Computed values

| Formula | Space group | System | lab value | Functional | Remark | Result |
|---|---|---|---|---|---|---|
| tetragonal Co4 Cu1 In5 | #123 | - | - | optB86b-vdW | - | mean density of states in a window of roughly ±0.2 eV centred on EF 0.566 states/eV per atom; degree of spin polarisation around EF 19.32 %; largest local magnetic moment (spin contribution) 0.529 μB |
| tetragonal Fe1 Ni2 Ta1 | #139 | - | - | BEEF-vdW | - | magnetic moment per atom 0.46 μB/atom |
| triclinic C₃H₃N₇Se₃ | #2 | - | - | r2SCAN+D3(BJ) | - | mass per unit volume 2.811 g/cm³; average nearest-neighbor distance ⟨dNN⟩ 1.364 Å; unit cell dimension a 4.922 Å; lattice parameter b 7.454 Å; unit cell dimension c 12.32 Å; average first-shell bond length around the Se site 1.962 Å |
| orthorhombic Au1 Bi1 Cs2 | #63 | - | - | M11 | - | calculated minimum vertical band gap 5.055 eV |
| Y4Po3Te | Pm-3m | - | - | HSE | - | mean density of states in a window of roughly ±0.2 eV centred on EF 0.684 states/eV per atom |
| monoclinic Cr2 Pd3 Pt5 | #6 | ISPIN = 1 | - | DFT-LDA | doubtful: it includes the strain energy of another functional's geometry | energy relative to the FM-initialized state -243.7 meV per Cr atom |
| tetragonal manganese mononitride | #139 | (100) in-plane biaxial strain of -1% | unstrained MnN (theta-MnN, tetragonally distorted NaCl type, I4/mmm): ordered moment 3.3 μB (for Mn, 300 K, neutron powder diffraction) | mBEEF | - | mean density of states in a window of roughly ±0.4 eV centred on EF 0.302 states/eV per atom; largest local magnetic moment (spin contribution) 3.411 μB |
| Ba4SbTe2F | I4/mmm | - | - | HSE | - | atomic volume 40.7 Å³/atom |
| tetragonal Hf1 O4 Sn1 | #115 | - | - | r²SCAN | - | atomic volume 11.2 Å³/atom |
| Co5Pd4Ni | P3m1 | -1% uniaxial strain along [1-100] | - | GGA-PBEsol | - | largest local magnetic moment (spin contribution) 1.908 μB; axial stress under uniaxial loading (tensile positive) -2.669 GPa |
| hexagonal barium ruthenate | #186 | (10-10) in-plane biaxial strain of -3% | - | PET-MAD-S 1.6 (machine-learned potential) | - | ΔE vs. the undeformed cell 15.63 meV/atom; mean biaxial stress (tension positive) -5.308 GPa |
| PtS2O8 | C2/m | - | - | DD-PBE0 | - | absorption edge at α = 10 μm⁻¹ 4.902 eV; reflectance (589 nm) 9.717 %; refractive index at 589 nm 1.906; absorption index k at 589 nm 0.000; refractive index at 193 nm 1.953; absorption index k at 193 nm 1.477 |